Computed values

MgZnSSe (space group R3m) by GGA-PBEsol → conduction-band effective mass 0.15 mₑ
rhombohedral ordered Hg0.2Zn0.8S (space group R3m, no. 160) by GGA-PBE → volume per atom 21.7 Å3/atom
orthorhombic B2MnTa (space group Amm2, no. 38) by GGA-PBEsol → net magnetic moment μ 0.42 μB per atom
β-GaN, ε_biax = +1% in the (001) plane by r²SCAN → lowest zone-centre optic mode frequency (negative when imaginary) 534.8 1/cm, one-third of the trace of the high-frequency dielectric tensor 5.553; vs lab value: unstrained GaN (zinc blende, F-43m): electronic permittivity = 5.35 (single crystal, 300 K)
Sc2TaNbSe6 (space group R3), at 2 GPa by PET-OMAD-S (machine-learned potential) → volume per atom 20.9 Å3/atom
zincblende AsGa by PBE+SOC → volume per atom 24.3 Å3/atom; vs lab value: volume = 22.59 Å³/atom (diffraction)
hexagonal As2Cl2FeNb (space group P-6m2, no. 187), ε_biax = +2% in the (0001) plane by vdW-DF-cx → DOS within ~0.2 eV of EF 0.577 states/eV per atom, degree of spin polarisation around EF 24.32 %, highest spin moment of any atom 0.525 μB, half-trace of the in-plane stress tensor (compression negative) 2.279 GPa
orthorhombic NbSi4Ti2V (space group Pmmm, no. 47), at 2.5 GPa by r²SCAN → volume per atom 14.2 Å3/atom
tetragonal InS (space group I4/mcm, no. 140) by LDA → volume per atom 23.2 Å3/atom; vs lab value: InS (Pnnm): volume = 23.29 Å³/atom (diffraction)
monoclinic AlB4CdIr4 (space group C2/m, no. 12) by PET-MAD-S 1.6 (machine-learned potential) → volume per atom 11.9 Å3/atom
cubic ordered Cd0.5Hg0.5S (space group F-43m, no. 216) by AM05 → calculated band gap 0.41 eV
trigonal ordered Cd0.5Zn0.5O (space group P3m1, no. 156), ε_biax = -0.5% in the (0001) plane by PBEsol0 → calculated lowest direct bandgap 2.059 eV
tetragonal B2NP (space group P-4m2, no. 115), (001) biaxial strain, ε∥ = -2.4%, ε⊥ = 0 by GFN1-xTB (tight binding) → direction-averaged hole mass mh (harmonic mean) 0.388 mₑ, E(ε) − E(0) 18.95 meV atom⁻¹, half-trace of the in-plane stress tensor (compression negative) -15.05 GPa
monoclinic Bi2Cd3Cl8S2 (space group C2/m, no. 12) by PET-OMAD-S+D3(BJ) (machine-learned potential) → G_VRH 12.93 GPa, VRH Young's modulus 34.60 GPa, Poisson's ratio (Voigt–Reuss–Hill average) 0.338, polycrystalline longitudinal sound velocity 3.263 km/s, polycrystalline transverse sound velocity 1.613 km/s, Debye temperature from elastic constants 185.4 K
orthorhombic AsF8Ta (space group Cmmm, no. 65), at 2 GPa by PBE+D3(BJ) → unit-cell edge length a 5.740 Å, unit-cell edge length b 7.082 Å, lattice constant c 6.759 Å, ρ 4.930 g/cm3, mean nearest-neighbour distance 1.905 Å, shortest Ta nearest-neighbour distance 1.888 Å
monoclinic KLa2RbSe4 (space group C2/m, no. 12) by rev-vdW-DF2 (remark: doubtful: it includes the strain energy of another functional's geometry) → formation enthalpy -1.84 eV/atom